Simulation summary

We ran r2SCAN-L on orthorhombic palladium disulfide (space group Pbca, #61) and found that its volume is 20 Å³ per atom. Experiment gives it a volume of 18.99 Å³/atom (diffraction).
We ran vdW-DF3-opt2 on A15 Nb3Pb (space group Pm-3n) and found that its volume is 19 Å³ per atom. Measurements on it find a volume of 18.96 Å³/atom (diffraction).
When CrB-type NbB (space group Cmcm) is calculated with GGA-PBE, the volume is 11 Å³ per atom. As measured, it has a volume of 11.39 Å³/atom (diffraction).
We ran DFT-LDA on orthorhombic antimony selenoiodide (SbSeI) (space group Pnma, #62) and found that its volume is 29 Å³ per atom. Experimentally, it has a volume of 31.15 Å³/atom (diffraction).
When cubic TiCu$_{3}$LiS$_{4}$ (space group P$\bar{4}$3m, #215) is calculated with vdW-DF-cx, the volume is 18 Å³ per atom.
We ran optB86b-vdW on orthorhombic Au$_{3}$Y (space group Pmmn, #59) and found that its volume is 20 Å³ per atom.
We ran RPBE on AsSeI (space group P21/c) (remark: it relaxed far from the starting structure) and found that its volume is 57 Å³ per atom. In the lab, it shows a volume of 30.09 Å³/atom (diffraction).
When KSb5S8 (space group Pc) is calculated with HSE, the volume is 28 Å³ per atom.
When monoclinic CeNaP$_{2}$Se$_{6}$ (space group P2$_{1}$/c, #14) is calculated with DFT-LDA, the volume is 24 Å³ per atom. Experimentally, it has a volume of 25.52 Å³/atom (293 K, diffraction).
When orthorhombic Au$_{3}$Hf (space group Pmmn, #59) is calculated with r2SCAN0, the volume is 18 Å³ per atom.
We ran HSE on tetragonal bismuth oxyiodide (space group P4/nmm, #129) (remark: it relaxed far from the starting structure) and found that its volume is 29 Å³ per atom. In the lab, BiOI (P4/nmm) shows a volume of 24.34 Å³/atom (295 K, diffraction).
When honeycomb lithium iridate is calculated with r2SCAN0, the volume is 9 Å³ per atom.